Crystal & Symmetry & System & Method & Remark & Result & experiment \\
\hline
lead tin zinc sulfide (PbSn₂ZnS₄) & Cm & -3% (100) biaxial strain & r2SCAN+SOC & - & mean atomic volume 25 A^3/atom & - \\
RbNaI2O6 & Pm & - & SevenNet-l3i5 (machine-learned potential) & - & mean atomic volume 19 A^3/atom & - \\
Ca2Ga2O5 & Fmmm & - & SCAN+rVV10 & - & average electron effective mass 0.33 m_0 & - \\
intermetallic Co₂Fe₃ & C2/m & - & r2SCAN+SOC & - & total magnetic moment per atom 2.4 Bohr magnetons per atom & - \\
CuGa3As2Te2 & P-4m2 & - & LDA & without LO-TO splitting & highest Γ-point phonon frequency 260 1/cm & - \\
intermetallic LaTiRh₂Zn & I4̄m2 & constrained to the LaTiPt₂Zn lattice & SevenNet-l3i5 (machine-learned potential) & without LO-TO splitting & highest Γ-point phonon frequency 197 1/cm & - \\
Li2Al2Se3Te & C2 & - & LDA & - & formation energy per atom -1.0 eV per atom & - \\
Ba₅Bi₂OSe & P4/mmm & - & r²SCAN & - & frequency of the lowest Γ-point optical mode (negative values denote imaginary frequencies) -65.17 1/cm & - \\
MgO & P3m1 & - & r2SCAN+D3(BJ)+SOC & - & mean atomic volume 12 A^3/atom & MgO (Fm-3m): volume 9.34 Å³/atom (diffraction) \\
In3PO7 & R3m & - & LDA & - & mean atomic volume 14 A^3/atom & - \\
indium gallium aluminum nitride (InGaAlN₃) & P6₃mc & - & PBEsol & without LO-TO splitting & highest Γ-point phonon frequency 772 1/cm & - \\
titanium vanadium tantalum silicide (TiV₂TaSi₄) & Pmm2 & - & PBEsol & - & formation energy per atom -0.4 eV per atom & - \\
3R-MoTe2 & R3m & at 1.5 GPa & MGGAC & - & theoretical E_gap 0.8 eV & MoTe2 (P63/mmc) at ambient pressure: band gap 1.0 eV (single crystal, resistivity versus temperature) \\
TaAlSn & Imma & - & PBEsol & - & formation energy per atom 0.1 eV per atom & - \\
zirconium tin platinum sulfide (ZrSnPtS₆) & P3m1 & - & HSE06+D3(BJ) & without LO-TO splitting & highest Γ-point phonon frequency 384 1/cm & - \\
lithium copper gallium selenide (LiCuGa₂Se₄) & I4̄ & - & PBEsol & - & frequency of the lowest Γ-point optical mode (negative values denote imaginary frequencies) 63.10 1/cm & - \\
intermetallic HfZr₂Cu & P4/mmm & - & HSE06 & - & frequency of the lowest Γ-point optical mode (negative values denote imaginary frequencies) 99.79 1/cm & - \\
Hf2CdC & R3m & - & PBEsol & - & formation energy per atom -0.6 eV per atom & - \\
intermetallic ZrFeIrIn & F4̄3m & constrained to the TiFeIrIn lattice & r²SCAN & - & frequency of the lowest Γ-point optical mode (negative values denote imaginary frequencies) 206.6 1/cm & - \\
IrPd3Cu4 & P4/mmm & - & HSE06 & doubtful: it includes the strain energy of another functional's geometry & formation energy per atom 0.0 eV per atom & - \\
lead titanium tin oxide (PbTi₂SnO₆) & Amm2 & +2.4% (001) biaxial strain & r²SCAN & - & cell parameter a 3.910 Å; lattice parameter b 7.790 Å; density ρ 6.477 g/cm^3; mean nearest-neighbour distance 1.976 Å; d_min(O–first shell) 1.725 Å; longest O–neighbour distance in the first coordination sphere 2.042 Å & - \\
Sn3Se4TeS & Cm & - & optB88-vdW & doubtful: the gap is so narrow that the bands may be inverted & average electron effective mass 0.27 m_0 & - \\
intermetallic MgHfZnGa & Pmmm & (010)-plane biaxial strain: +2.25%, cell clamped out of plane & r²SCAN & without LO-TO splitting & highest Γ-point phonon frequency 280 1/cm & - \\
CGa₄Cl₆O & R3m & - & SevenNet-0+D3(BJ) (machine-learned potential) & without LO-TO splitting & highest Γ-point phonon frequency 2227 1/cm & - \\